crystal, space group, case, measured, functional, remark, result
lithium magnesium hydride LiMgH3, No. 161, (11-23) face, -, r²SCAN, -, surface formation energy 0.64 J/m2
ZnBeSi2P4, No. 121, -, -, AFQMC on cohesion (against r²SCAN), -, auxiliary-field quantum Monte Carlo correction to the cohesive energy 0.05 eV/atom
silver bismuth sulfide AgBiS2, No. 166, -, "AgBiS2 (cubic distorted rocksalt, Fm-3m): optical gap = 0.9 eV (bulk)", HSE06, -, calculated direct gap Eg^dir 1.85 eV; calculated SOC-corrected band gap 0.68 eV
iron gallium silicide Fe5Ga2Si, No. 12, -, -, r²SCAN, -, B0 150 GPa
MoCrAl2B2, Amm2, -, -, PBEsol, -, V/N 10.8 Å3/atom
YSc(PO4)2, I-4m2, -, -, DD-r²SCANH with spin-orbit coupling, -, "smallest vertical gap relative to the band gap Eg, both from DD-r2SCANH 0.20 eV"
barium magnesium sulfide BaMg2S3, No. 63, -, -, the RPA on formation and cohesion (on r²SCAN's orbitals), -, ΔEf^RPA -1.76 eV/atom; cohesive energy E_coh from ACFDT-RPA 3.88 eV/atom
ZnAl2GeN4, Pmn21, -, -, DD-RSH-CAM with spin-orbit coupling, -, "calculated DD-RSH-CAM direct–fundamental gap difference Eg,dir − Eg 0.00 eV"
SrBaNI, No. 166, -, -, AFQMC on cohesion (with the RPA's size correction), -, atomisation energy per atom calculated with AFQMC 3.728 eV/atom; fraction of the cohesive energy due to electron correlation 47 %
Al2Co3Si3O12 garnet, -, -, -, r²SCAN+U+rVV10, -, G-modulus 98 GPa; modulus of elasticity 250 GPa
Sc3Sb2S, No. 164, -, -, r²SCAN, -, E_f -1.40 eV/atom
yttrium oxide Y2O3, No. 167, -, Y2O3 (Ia-3): band gap = 5.6 eV (approximate value), HSE06, -, calculated electronic band gap 6.05 eV
Ga4GeS4, Pa-3, (111) surface, -, r²SCAN, may be polar, surface formation energy 0.77 J/m2
intermetallic PrCuAl3, No. 107, -, -, r²SCAN, -, B0 89 GPa
B2 NiMn, -, "double counting: fixed, kelvin: 600", "NiMn (L1_0, P4/mmm): band gap = 0 eV (a metal, no gap)", "r²SCAN+DMFT at 600 K with a fixed double counting, paramagnetic", -, DMFT gap in the paramagnetic phase 0.0 eV; maximum persistent local magnetic moment along one axis in the paramagnetic state (DMFT) 3.56 μ_B; largest instantaneous local magnetic moment along one axis from DMFT 3.71 μ_B
potassium strontium bromide K2Sr3Br8, No. 12, -, -, HSE06, -, calculated direct gap Eg^dir 5.77 eV
intermetallic Ti2In, No. 194, ISPIN = 1, -, r²SCAN, -, V/N 18.4 Å3/atom
NiMnSc2O6, R3, -, -, r²SCAN+U, -, B0 185 GPa
intermetallic TbMgCo4, No. 216, -, "net moment = 0.467 μB/atom (nearly saturated at 9 T, at 10 K, by magnetometry, on a polycrystal)", r²SCAN, 4f moments left out, total magnetic moment per atom 0.93 μ_B/atom
titanium nitride Ti2N, No. 129, -, Ti2N (P42/mnm): density = 4.91 g/cm³ (X-ray density), r²SCAN, -, density 4.98 g/cm3; formation energy with respect to competing phases 86 meV/atom; energy of cohesion 6.09 eV/atom; density of states at the Fermi level 0.46 per eV per atom
MgSb2Se4, No. 36, -, -, "diffusion Monte Carlo on cohesion (with LDA's fixed nodes, against r²SCAN+rVV10)", -, ΔE_coh (DMC − DFT) -0.20 eV/atom
PrMg2Ni, Cmcm, -, -, r²SCAN, -, V/N 21.9 Å3/atom
lead chromium oxide Pb3CrO6, No. 36, -, -, r²SCAN, -, total magnetic moment per atom 0.00 μ_B/atom
strontium calcium silicide SrCaSi, No. 62, -, volume = 30.63 Å³/atom (diffraction), r²SCAN, -, V/N 30.2 Å3/atom